{"formula": "monoclinic ordered Ba0.5Sr0.5PtSb3", "sg": "C2", "case": "neutral missing platinum atom (site 2 of 2), supercell of 30 atoms", "xc": "PBEsol", "electronic DOS in a window of about ±0.4 eV centered on the Fermi energy [states/eV per atom]": 0.438}
{"formula": "vacancy-ordered double perovskite cesium hexachlorotungstate(IV)", "sg": "Fm-3m", "case": "(111) surface, 18.3 Å thick layer", "xc": "PBE", "E_surf [J/m2]": 0.06}
{"formula": "orthorhombic Si2CGe", "sg": "Pmn2_1", "case": "(100) surface, 6.9 Å thick layer", "xc": "LDA", "ionization energy [eV]": 5.04}
{"formula": "trigonal ScGaAlN3", "sg": "P3m1", "case": "(11-20) surface, 6.1 Å thick layer", "xc": "PBE", "electron affinity [eV]": 3.51}
{"formula": "MnGe", "sg": "P213", "expt.": "ordered moment 1.83 μB (B20 cubic, for Mn, 10 K, neutron powder diffraction)", "xc": "LDA", "electronic DOS in a window of about ±0.2 eV centered on the Fermi energy [states/eV per atom]": 0.999, "spin polarisation of the electronic states near the Fermi level [%]": -16.54, "maximum site-projected spin moment [μB]": 1.116}
{"formula": "orthorhombic ordered WS1.5Se0.5", "sg": "Pmm2", "case": "neutral missing tungsten atom (site 4 of 4), 24-atom cell, chemical potentials of the pure elements", "xc": "r2SCAN", "remark": "doubtful: it includes the strain energy of another functional's geometry", "E_form [eV]": 5.84}
{"formula": "tetragonal dinickel boride (Ni2B)", "sg": "I4/mcm", "xc": "vdW-DF2", "electronic DOS in a window of about ±0.2 eV centered on the Fermi energy [states/eV per atom]": 0.609}
{"formula": "Pb4Sn2SeSTe4", "sg": "Cm", "xc": "PBEsol", "mean atomic volume [A^3/atom]": 30.4}
{"formula": "ScBiSb2Te6", "sg": "Cm", "case": "sheet, 2 layers", "xc": "r2SCAN+rVV10", "hole eff. mass (directional harmonic avg.) [mₑ]": 0.858}
{"formula": "ZrTi4N5", "sg": "I4/mmm", "xc": "LDA", "remark": "without LO-TO splitting", "highest Γ-point phonon frequency [cm-1]": 669}
{"formula": "tetragonal Ba3In2O6", "sg": "I4/mmm", "case": "(101) surface, 4.1 Å thick layer", "xc": "PBEsol", "average distance from each atom to its closest neighbor [Å]": 2.227, "vertical distance between the film's topmost and bottommost nuclei [Å]": 3.483, "minimum nearest-neighbour distance [Å]": 2.066}
{"formula": "monoclinic SnGe2SeTe2", "sg": "Cm", "case": "(010) surface, 4.2 Å thick layer", "xc": "PW91", "remark": "doubtful: it includes the strain energy of another functional's geometry", "E_surf [J/m2]": 0.16}
{"formula": "monoclinic RuNi", "sg": "C2/m", "case": "(100) surface, 12.5 Å thick layer", "xc": "PBEsol", "electronic DOS in a window of about ±0.2 eV centered on the Fermi energy [states/eV per atom]": 1.293}
{"formula": "monoclinic ordered Ga0.5Al0.5", "sg": "Pm", "case": "germanium on the aluminum site (next to 8 Al and 4 Ga), substitution level 1/16", "xc": "r2SCAN", "energy of substitution [eV]": 0.53}
{"formula": "zincblende aluminium arsenide", "sg": "F-43m", "case": "(110) surface, 10.1 Å thick layer", "expt.": "AlAs (F-43m): ionisation energy 6 eV", "xc": "PBEsol+D3", "ionization energy [eV]": 5.27}
{"formula": "orthorhombic SiS2", "sg": "Ibam", "case": "Sb substituting for S, 1 in 24", "xc": "PBE+D3(BJ)", "cell length a [Å]": 5.332, "b [Å]": 9.766, "c-axis lattice parameter [Å]": 5.554, "⟨d⟩ from the doped site to its 2 NNs [Å]": 2.566, "relative change in mean atomic volume [%]": 1.806}
{"formula": "trigonal ordered W0.25Mo0.75S1.75Se0.25", "sg": "P3m1", "case": "phosphorus on the sulfur site (site 2 of 7), substitution level 1/28", "xc": "PBE+D3(BJ)", "cell length a [Å]": 3.172, "c-axis lattice parameter [Å]": 24.13, "⟨d⟩ from the doped site to its 3 NNs [Å]": 2.419, "relative change in mean atomic volume [%]": -0.585}
{"formula": "GeSi5", "sg": "P3m1", "case": "(11-20) surface, 3.9 Å film, hydrogen-capped", "xc": "PBE", "ionization energy [eV]": 5.08}
{"formula": "cubic HfRh3", "sg": "Pm-3m", "expt.": "volume 14.96 Å³/atom (diffraction)", "xc": "r2SCAN", "mean atomic volume [A^3/atom]": 15.0}
{"formula": "orthorhombic germanium(II) sulfide", "sg": "Pnma", "case": "2D sheet, layer count 3", "expt.": "GeS (Pnma): band gap 1.6 eV (nanostructure, 60 layers, absorption edge)", "xc": "HSE06@PBE", "calculated E_g [eV]": 1.98}
{"formula": "Ca3PbF8", "sg": "P4/mmm", "xc": "r2SCAN", "calculated widest band gap in the vicinity of the Fermi level [eV]": 5.017, "calculated electronic gap between occupied and empty levels [eV]": 5.017}
{"formula": "SnGeSe4", "sg": "P2/m", "xc": "rev-vdW-DF2", "remark": "doubtful: it includes the strain energy of another functional's geometry", "ΔE_f [eV per atom]": -0.23}
{"formula": "α-quartz silicon dioxide", "case": "(0001) surface, 5.5 Å thick layer", "expt.": "bulk SiO2 (quartz, P3121): band gap 9.0 eV (approximate)", "xc": "HSEsol", "calculated E_g [eV]": 5.11}
{"formula": "chalcopyrite copper indium selenide", "sg": "I-42d", "expt.": "formation enthalpy -200 kJ/mol", "xc": "PBEsol", "ΔE_f [eV per atom]": -0.41}
{"formula": "Nb2AlC MAX phase", "sg": "P6_3/mmc", "case": "(10-10) surface, 13.5 Å thick layer", "xc": "PBE", "WF [eV]": 3.99}
{"formula": "Ba2SrSn3O9", "sg": "P-3m1", "xc": "LAK", "remark": "doubtful: it includes the strain energy of another functional's geometry", "energy of mixing ΔE_mix (reference states: BaSnO3 and SrSnO3, both in space group Pm-3m) [meV atom⁻¹]": 2.254}
{"formula": "hexagonal bismuth telluride chloride (BiTeCl)", "sg": "P6_3mc", "case": "2D sheet, number of layers: 1", "xc": "PBE+D3(BJ)", "remark": "doubtful", "ionization energy [eV]": 6.81}
{"formula": "PdPtBrCl3", "case": "2D sheet", "xc": "LDA", "remark": "doubtful", "electron affinity [eV]": 5.09}
{"formula": "Li4Ge2Se5S", "sg": "P1", "xc": "AM05", "calculated E_g [eV]": 1.65}
{"formula": "orthorhombic Mg2SnS3", "sg": "Immm", "xc": "r2SCAN", "hole eff. mass (directional harmonic avg.) [mₑ]": 0.239, "polycrystalline shear modulus in the Voigt-Reuss-Hill approximation [GPa]": 38.84, "Hill-averaged Young's modulus [GPa]": 98.17, "VRH Poisson's ratio": 0.264, "polycrystalline longitudinal sound velocity [km/s]": 5.797}
{"formula": "orthorhombic GeAsSe", "sg": "Pnna", "xc": "PBE+D3(BJ)", "remark": "doubtful", "hole eff. mass (directional harmonic avg.) [mₑ]": 0.673}
{"formula": "monoclinic ordered W0.5Mo0.5STe", "sg": "Pm", "case": "antimony on the sulfur site (site 4 of 4), with 25% antimony", "xc": "r2SCAN+rVV10", "electronic DOS in a window of about ±0.4 eV centered on the Fermi energy [states/eV per atom]": 0.327}